{"formula": "B4PAsSb2", "sg": "Pmm2, No. 25", "xc": "PET-MAD-S 1.6 (machine-learned potential)", "lowest optical phonon at the zone centre (negative if imaginary) [cm⁻¹]": 113.9}
{"formula": "Sr3Pt", "sg": "P6322", "xc": "optB88-vdW", "remark": "doubtful: the average over energy may be far from the value at the Fermi level itself, and can even change the other way", "density of states within about 0.2 eV of the Fermi level [states/eV per atom]": 0.534}
{"formula": "MoPt4", "sg": "I4/m, No. 87", "xc": "PET-MAD-S 1.6 (machine-learned potential)", "bulk modulus [GPa]": 246}
{"formula": "Al4B3Sb7", "sg": "Imm2", "xc": "SCAN", "hole mass (harmonic mean over directions) [m_e]": 0.143}
{"formula": "ordered MgS0.5Se0.5", "sg": "I4_1/amd, No. 141", "xc": "MACE-MPA-0 (machine-learned potential)", "volume [Å³ per atom]": 19}
{"formula": "ZrPdSi3", "sg": "P2/m, No. 10", "xc": "DFT-PBEsol", "remark": "without LO-TO splitting", "highest zone-center phonon frequency [cm⁻¹]": 478}
{"formula": "Ba3BiAs4", "sg": "Immm", "xc": "r2SCAN+SOC", "theoretical band gap [eV]": 0.0}
{"formula": "C10H24P2O4", "sg": "C2/m, No. 12", "xc": "r2SCAN+D3(BJ)", "volume [Å³ per atom]": 9}
{"formula": "BaCaTaNbO6", "sg": "F-43m", "case": "+1% uniaxial strain along [001]", "xc": "DFT-r2SCAN", "volume [Å³ per atom]": 13}
{"formula": "NiGeO2", "sg": "P1, No. 1", "case": "at p = 4 GPa", "xc": "DFT-HSE06", "theoretical smallest direct gap [eV]": 0.730}
{"formula": "K2MnSe2", "sg": "Ibam, No. 72", "xc": "DFT-HSE06", "remark": "not the ground state", "largest spin moment on one atom [μB]": 4.531}
{"formula": "GaAl2S3", "sg": "C2/m", "xc": "rev-vdW-DF2", "volume [Å³ per atom]": 22}
{"formula": "Cd3BaO4", "sg": "Cmmm, No. 65", "xc": "DFT-r2SCAN", "volume [Å³ per atom]": 15}
{"formula": "PtTe2 (platinum ditelluride)", "sg": "Pa-3, No. 205", "xc": "r2SCAN+D3(BJ)", "volume [Å³ per atom]": 24, "experiment": "PtTe2 (P-3m1): volume 24.43 Å³/atom (diffraction)"}
{"formula": "Al6PSb5", "sg": "Pmmm", "case": "at 6 GPa", "xc": "DFT-r2SCAN", "density of states within about 0.4 eV of the Fermi level [states/eV per atom]": 0.421}
{"formula": "P", "sg": "Pa-3", "xc": "HSE06+D3(BJ)", "theoretical band gap [eV]": 2.4, "experiment": "P (black phosphorus, Cmce): band gap 0.3 eV (direct)"}
{"formula": "Cs2LiCrH6", "sg": "P-3m1, No. 164", "case": "collinear AFM, moments changing sign from one (10-11) plane to the next", "xc": "DFT-HSE06", "net magnetic moment [μB per atom]": 0.0}
{"formula": "ordered Ga0.5Al0.5Se0.875S0.125", "sg": "P3m1, No. 156", "xc": "DFT (LDA)", "mean electron effective mass [electron masses]": 0.22}
{"formula": "VS (vanadium monosulfide)", "sg": "Pnma, No. 62", "xc": "vdW-DF-cx", "density of states within about 0.2 eV of the Fermi level [states/eV per atom]": 0.939}
{"formula": "Nb6Ni3Pt", "sg": "Amm2", "case": "at 8 GPa", "xc": "DFT-r2SCAN", "density of states within about 0.2 eV of the Fermi level [states/eV per atom]": 0.665}
{"formula": "Ga2InPAs2", "sg": "P3m1", "case": "+1.5% biaxial strain in the (0001) plane", "xc": "GFN1-xTB (tight binding)", "energy relative to the unstrained cell [meV/atom]": 3.867, "mean in-plane stress, positive in tension [GPa]": 1.672}
{"formula": "ordered GaSbTe2.5Se0.5", "sg": "P1, No. 1", "xc": "AM05", "mean electron effective mass [electron masses]": 0.53}
{"formula": "Pt2Al3", "sg": "P-3m1, No. 164", "case": "uniaxial strain ∥ [11-20]: -1%", "xc": "DFT-HSE06", "density of states within about 0.2 eV of the Fermi level [states/eV per atom]": 0.147}
{"formula": "moganite (silica)", "xc": "DFT (LDA)", "theoretical smallest direct gap [eV]": 6.000, "experiment": "SiO2 (P42/mnm): optical gap 8.75 eV (single crystal, 290 K, optical absorption threshold)"}
{"formula": "ordered Ge0.5Si0.5C", "sg": "R3m, No. 160", "case": "at p = 4.5 GPa", "xc": "GFN1-xTB (tight binding)", "volume [Å³ per atom]": 12}
{"formula": "C15 uranium dialuminide", "case": "uniaxial strain ∥ [001]: +1%", "xc": "PBEsol+SOC", "net magnetic moment [μB per atom]": 0.6}
{"formula": "LuLi6Se8", "sg": "Fm-3m", "xc": "PET-OMat-S (machine-learned potential)", "lowest optical phonon at the zone centre (negative if imaginary) [cm⁻¹]": -112.1}
{"formula": "ordered PtRuGe0.5Si1.5", "sg": "Pm, No. 6", "xc": "DFT-r2SCAN", "density [g/cm³]": 10.72, "mean distance to the nearest neighbour [Å]": 2.416, "lattice constant a [Å]": 5.663, "lattice constant b [Å]": 3.218, "lattice constant c [Å]": 6.370, "β of the conventional cell [°]": 90.19}
{"formula": "WCo2Ni", "sg": "P4/mmm, No. 123", "xc": "vdW-DF-C09", "volume [Å³ per atom]": 11}
{"formula": "WNb", "sg": "R-3m, No. 166", "xc": "DFT-r2SCAN", "formation energy [eV per atom]": 0.4}
{"formula": "Co2NiIr2Al5", "sg": "P-1, No. 2", "case": "P-1 ordering", "xc": "DFT-PBEsol", "volume [Å³ per atom]": 12}
{"formula": "RbTaI6", "sg": "R-3m, No. 166", "xc": "PET-MAD-S 1.6 (machine-learned potential)", "remark": "doubtful: it relaxed to a cell whose proportions differ from the given one's by over 8%", "volume [Å³ per atom]": 43}